Task: estimate the LDA result for HfZrNi2Si4 (Pm) (biaxial ε∥ = -1.5%, (001) plane).
Answer: lattice constant a 5.045 Å, lattice constant b 3.759 Å, lattice constant c 5.692 Å, density 7.683 g/cm³, mean distance to the nearest neighbour 2.412 Å and shortest distance from Ni to its first shell of neighbours 2.326 Å

Task: estimate the PBE+U result for perovskite CrMn2SbO6.
Answer: lattice constant a 5.307 Å, lattice constant b 5.446 Å, lattice constant c 9.311 Å and β of the conventional cell 124.4 °
In the lab, CrMn2SbO6 (P21/c) shows a = 5.218, b = 5.371 Å (300 K, neutron powder diffraction, on the paper's own axes).

Q: What does PBEsol give for In2GaAlSb4 (Pmm2) (+2% biaxial strain in the (001) plane)?
A: The lattice constant a is 4.564 Å, the lattice constant b is 9.131 Å, the lattice constant c is 6.194 Å, the density is 5.232 g/cm³, the mean distance to the nearest neighbour is 2.727 Å and the shortest distance from In to its first shell of neighbours is 2.816 Å.

Q: What does PBEsol give for L11 PtPd (R-3m) (biaxial ε∥ = -1%, (0001) plane)?
A: The lattice constant a is 2.719 Å, the lattice constant c is 13.67 Å, the density is 17.15 g/cm³, the mean distance to the nearest neighbour is 2.719 Å, the shortest distance from Pt to its first shell of neighbours is 2.719 Å and the longest distance from Pt to its first shell of neighbours is 2.767 Å.